Simulation summary

| crystal | space group | case | theory | remark | result | observed |
|---|---|---|---|---|---|---|
| NpBi<sub>2</sub> | No. 64 | - | LDA | - | magnetic moment 1.26 μB per atom | - |
| NbIr | P4/mmm | +1% uniaxial strain along [001] | PBEsol | - | reflectivity R(λ = 589 nm) 56.09 %; real part of the complex refractive index at 193 nm 1.154; imaginary part of the refractive index at 193 nm 2.588 | - |
| Lu<sub>2</sub>RhCuGe<sub>4</sub> | No. 38 | -1% [010] uniaxial strain | PBEsol | - | density of states within about 0.2 eV of the Fermi energy 0.290 states/eV per atom; strain energy E<sub>s</sub> 0.338 meV atom⁻¹; uniaxial stress (tension positive) -0.710 GPa | - |
| CsCl-type MgO | - | P = 16 GPa | DD-RSH-CAM | - | theoretical band gap E<sub>g</sub> 6.85 eV | MgO (Fm-3m) at ambient pressure: band gap = 7.8 eV |
| SrMg5Te6 | C2/m | - | PET-MAD-S 1.6 (machine-learned potential) | - | lowest q = 0 optical phonon frequency ν<sub>opt</sub> (minus sign if imaginary) 55.62 1/cm | - |
| BaIrIn<sub>2</sub> | No. 63 | (001)-plane biaxial strain: +1% | SevenNet-0 (machine-learned potential) | - | average volume per atom 27.1 Å³ per atom | unstrained BaIrIn2 (Cmcm): volume = 25.71 Å³/atom (diffraction) |
| Hf<sub>2</sub>Ta<sub>3</sub>Bi<sub>4</sub> | No. 8 | in the Hf<sub>2</sub>Ta<sub>3</sub>Sb<sub>4</sub> lattice | PBEsol | - | density of states within about 0.2 eV of the Fermi energy 0.574 states/eV per atom | - |
| Cd<sub>2</sub>Al<sub>2</sub>Se<sub>3</sub>Te<sub>2</sub> | No. 164 | (0001)-plane biaxial strain: +3% | r2SCAN0 | - | theoretical band gap E<sub>g</sub> 2.82 eV | - |
| Cu<sub>2</sub>SnTe<sub>3</sub> | No. 44 | P = 3 GPa | HSE06 | - | average volume per atom 27.5 Å³ per atom | - |
| SnMoSSe3 | Pm | - | optB88-vdW | doubtful: the average over energy may be far from the value at the Fermi level itself, and can even change the other way | density of states within about 0.2 eV of the Fermi energy 0.358 states/eV per atom | - |
| ZrRhGa | No. 194 | - | r²SCAN | - | K<sub>0</sub> 146 GPa | - |
| Sn7Ge4Pb | P3m1 | - | PBEsol | - | formation energy 0.07 eV/atom | - |